Calculated properties

double perovskite MnNiY₂O₆ by r²SCAN+U → computed direct gap E_g^dir 2.35 eV
MgOHCl (space group P6₃mc) by r²SCAN+rVV10 → computed direct gap E_g^dir 5.15 eV
HgAg₂GeSeS₃ (space group Cm) by r2SCAN meta-GGA → computed direct gap E_g^dir 0.43 eV, computed band-gap energy (incl. SOC) 0.42 eV
SnCd₂SiAs₄ (space group I-4) by r²SCAN+rVV10 → computed direct gap E_g^dir 0.58 eV, computed band-gap energy (incl. SOC) 0.51 eV
Ca2I3Cl (space group C2/m) by r²SCAN+rVV10 → computed direct gap E_g^dir 4.21 eV, computed band-gap energy (incl. SOC) 3.80 eV
TaGd₃O₇ (space group P-1) by r2SCAN meta-GGA → computed direct gap E_g^dir 3.86 eV, computed band-gap energy (incl. SOC) 3.77 eV
V₂MnBr₆ (space group C2/m) by r²SCAN+U+rVV10 → computed direct gap E_g^dir 2.89 eV
RhBaF₆ (space group R-3m) by r2SCAN meta-GGA → computed direct gap E_g^dir 0.41 eV
LaBiOS2 (space group P4/nmm) by r²SCAN+rVV10 → computed direct gap E_g^dir 1.02 eV, computed band-gap energy (incl. SOC) 0.48 eV [measured: band gap 1.1 eV (layered BiS2-type, ceramic, 300 K, ultraviolet photoemission)]
Mo₂LaSbO₉ (space group C2/c) by r2SCAN meta-GGA → computed direct gap E_g^dir 3.58 eV, computed band-gap energy (incl. SOC) 3.52 eV
BaAgSb₀.₅P₀.₅ (space group P6₃/mmc), statistically disordered mixed crystal by HSE06 hybrid DFT → computed direct gap E_g^dir 1.06 eV, computed bandgap bowing coefficient b -0.13 eV
Hf₃O₃N₂ (space group Cm) by r2SCAN meta-GGA → computed direct gap E_g^dir 3.80 eV, computed band-gap energy (incl. SOC) 3.56 eV
Al₃BN₄ (space group Cm) by r2SCAN meta-GGA → computed direct gap E_g^dir 4.51 eV
HfTe₂S₆ (space group C2/m) by r²SCAN+rVV10 → computed direct gap E_g^dir 1.21 eV, computed band-gap energy (incl. SOC) 1.01 eV
Ca2BrCl3 (space group R-3m) by r²SCAN+rVV10 → computed direct gap E_g^dir 5.29 eV
rhombohedral LaAlO3 (space group R-3c) by r2SCAN meta-GGA → computed direct gap E_g^dir 4.44 eV [measured: band gap 5.6 eV (perovskite)]
BiAgP₂Se₆ (space group R-3) by r²SCAN+rVV10 → computed direct gap E_g^dir 1.67 eV, computed band-gap energy (incl. SOC) 1.28 eV [measured: smallest direct gap 1.67 eV (at 20 K, by thermoreflectance, on a thin flake), band gap 1.44 eV (single crystal, optical transmission)]
M-type TaGdO₄ (space group C2/c) by r2SCAN meta-GGA → computed direct gap E_g^dir 4.79 eV, computed band-gap energy (incl. SOC) 4.58 eV
ReRbH₂Cl₈ (space group P-1) by r²SCAN+rVV10 → computed direct gap E_g^dir 0.13 eV, computed band-gap energy (incl. SOC) 0.11 eV
MgSrSbBr (space group R-3m) by r²SCAN+rVV10 → computed direct gap E_g^dir 2.38 eV, computed band-gap energy (incl. SOC) 1.64 eV
AlScN₂ (space group Pmc2₁) by r2SCAN meta-GGA → computed direct gap E_g^dir 3.42 eV
ZnCdSi₂As₄ (space group I-4) by r2SCAN meta-GGA → computed direct gap E_g^dir 1.30 eV
Zn2SiO4 (space group R-3) by r2SCAN meta-GGA → computed direct gap E_g^dir 3.49 eV [measured: band gap 5.4 eV (willemite)]
CuSeO₃ (space group C2/m) by r²SCAN+rVV10 → computed direct gap E_g^dir 1.29 eV